## cubic beryllium peroxide (BeO2) (#205), (001) biaxial strain, ε = +2%
DFT (PBEsol) results
min. optical phonon freq. at Γ (imag. as negative): 269.5 cm⁻¹
one-third of the trace of the high-frequency dielectric tensor: 3.802
zero-frequency electronic refractive index (directional average): 1.950

## BeCuAgSnTe4 (I-4)
DFT (PBEsol) results
mean atomic volume: 27.7 Å³ per atom

## cubic tin(II) sulfide (SnS) (#225), cell parameters taken from ZnS
PET-MAD-S 1.6 (machine-learned potential) results
remark: without LO-TO splitting
highest-frequency Γ mode without LO–TO splitting: 270 cm⁻¹

## monoclinic At1 Ba1 H1 O1 (#12)
AM05 results
mean atomic volume: 28.8 Å³ per atom

## orthorhombic Br3 Cl1 Lu2 S4 Sc2 (#42)
SCAN+rVV10 results
remark: doubtful: the cell isn't fully relaxed
reciprocal of the direction-averaged inverse hole effective mass: 0.627 mₑ
ΔE_mix vs. Pmm2 LuScS2Br2 and Pmm2 LuScS2Cl2: 2.569 meV/atom

## HgSe (R3m)
HSE06 hybrid DFT results
calculated band-gap energy: 0.00 eV
experimental value: HgSe (F-43m): band gap 0.0 eV (zero-gap material)

## trigonal Al3 In1 P3 Sb1 (#156)
r2SCAN meta-GGA results
reciprocal of the direction-averaged inverse hole effective mass: 0.292 mₑ

## MgSc2O4 (Cmcm)
DFT-LDA results
reciprocal of the direction-averaged inverse hole effective mass: 1.035 mₑ

## tetragonal Nb1 Se4 Y1 (#88)
TM results
remark: doubtful
reciprocal of the direction-averaged inverse hole effective mass: 0.797 mₑ

## orthorhombic SiS2 (Ibam), -3% uniaxial strain along [100]
rVV10 results
remark: without LO-TO splitting
highest-frequency Γ mode without LO–TO splitting: 590 cm⁻¹
experimental value: unstrained SiS2 (bulk chain structure of edge-sharing tetrahedra, Ibam): highest zone-centre phonon 630 cm⁻¹ (Raman)

## trigonal Ga1 Ge1 P1 (#156), +4.5% shear, axes [0001] and [11-20]
Hartree-Fock+SOC results
remark: without LO-TO splitting
highest-frequency Γ mode without LO–TO splitting: 415 cm⁻¹

## Hf2BC (Amm2)
rev-vdW-DF2 results
mean atomic volume: 12.1 Å³ per atom